First-principles data

According to r2SCAN, Ga (Cmcm, No. 63) has a cell volume per atom of 18.2 A^3/atom. Measurements on it find a volume of 18.68 Å³/atom (257 K, diffraction).